Computed values

When Pb3Si3C2 (P3m1) is calculated with PET-OMat-S (machine-learned potential), the average volume per atom is 20.0 Å^3/atom. When Y2PCl3 (P4/mmm) is calculated with LDA, the D(E) averaged from about 0.2 eV below to about 0.2 eV above EF is 0.249 states/eV per atom. We ran PBEsol on TaNbC (P3m1) and found that its ρλ along the c-axis is 24.38 10⁻¹⁶ Ω m². We ran PBE+D3(BJ) on W2SSe3 (P3m1) (-0.75% biaxial strain in the (0001) plane) and found that its ε(0) is 13.0. We ran PBEsol on 4H-ZnSe (P63mc) (+1.2% biaxial strain in the (0001) plane) (remark: doubtful) and found that its mean electronic dielectric constant ε∞ is 7.416 and its directionally averaged long-wavelength refractive index is 2.723. In the lab, unstrained ZnSe (phase not stated) shows an electronic permittivity of 5.9 (optical dielectric constant) and a refractive index of 2.39 (single crystal, at 10600 nm, cubic). We ran rev-vdW-DF2 on Ca2GaPb (Amm2) (on the lattice of Ca2GaSn) and found that its mean Fermi speed is 4.198 10⁵ m/s. When Si4C3Ge (P3m1) (at 1.5 GPa) is calculated with rev-vdW-DF2, the average volume per atom is 13.1 Å^3/atom. When Ca2AgO6I (Fm-3m) is calculated with HSE06, the calculated Eg (direct) is 0.409 eV. We ran PBE0 on Cu2HgSiTe4 (Ama2) and found that its calculated electronic band gap is 1.48 eV. When vanadium(II) selenide (P63mc) is calculated with PBEsol, the average volume per atom is 23.0 Å^3/atom. In experiments on VSe (P63/mmc), the volume is 16.59 Å³/atom (diffraction). We ran SevenNet-0 (machine-learned potential) on Hf2ZrNbO8 (Pmm2) (remark: without LO-TO splitting) and found that its maximum zone-center phonon frequency (no LO-TO splitting) is 607 cm⁻¹. We ran PBE on Ba2ScTaO6 (Pmm2) (-3% biaxial strain in the (010) plane, other dimensions held) and found that its calculated electronic band gap is 1.15 eV. In the lab, unstrained Ba2ScTaO6 (Fm-3m) shows a band gap of 4.66 eV (powder, diffuse reflectance). We ran WC on PtNiSi2 (Pm) and found that its D(E) averaged from about 0.4 eV below to about 0.4 eV above EF is 0.295 states/eV per atom. When Li3Ni3VO8 (R-3m) is calculated with PBE+U, the max. atomic spin moment ms is 1.570 μ_B. We ran LDA on GeGa2Se2Te2 (I-4m2) and found that its D(E) averaged from about 0.2 eV below to about 0.2 eV above EF is 0.410 states/eV per atom. We ran PET-OMAD-S (machine-learned potential) on LaPt5 (P6/mmm) (+1.6% uniaxial strain along [1-100], other dimensions held) and found that its ΔE vs. the undeformed cell is 3.651 meV/atom and its σ (uniaxial, tension positive) is 3.839 GPa.